Simulation summary

[r2SCAN+rVV10] ZrRuZnSn [F-43m, No. 216]: V/N = 17 Å^3/atom
[r2SCAN+rVV10] LiY3MgAs4 [R3m]: V/N = 23 Å^3/atom
[r2SCAN+rVV10] CuBe2GaTe4 [I-4, No. 82]: V/N = 25 Å^3/atom
[r2SCAN+rVV10] CdCl2-type cadmium bromide: V/N = 29 Å^3/atom
[r2SCAN] W2Ir2InGa [P-4m2, No. 115]: V/N = 18 Å^3/atom
[r2SCAN+U] Ni3Au6O14 [P1, No. 1]: V/N = 16 Å^3/atom
[r2SCANh] LiZrIrSn [F-43m, No. 216]: V/N = 17 Å^3/atom
[r2SCAN] stannous sulfate [Pnma, No. 62]: V/N = 15 Å^3/atom [lab value: volume 13.87 Å³/atom (diffraction)]
[r2SCAN] Ca2Th2C3 [I213]: V/N = 19 Å^3/atom
[r2SCAN] Na2Sn2S3 [Cm, No. 8]: V/N = 26 Å^3/atom
[r2SCAN] Tl2CaO2 [P-3m1, No. 164]: V/N = 20 Å^3/atom
[HSE06+D3] molybdenum diselenide [R3m, No. 160]: V/N = 19 Å^3/atom
[r2SCAN] Mg6TaO8 [Cmme, No. 67]: V/N = 10 Å^3/atom
[r2SCANh] Mg2Zn2Si3As6S [P1, No. 1]: V/N = 22 Å^3/atom
[r2SCAN] Zn2AsSe [P-4m2, No. 115]: V/N = 22 Å^3/atom
[r2SCAN] KNa3Si8 [P6/mmm, No. 191]: V/N = 23 Å^3/atom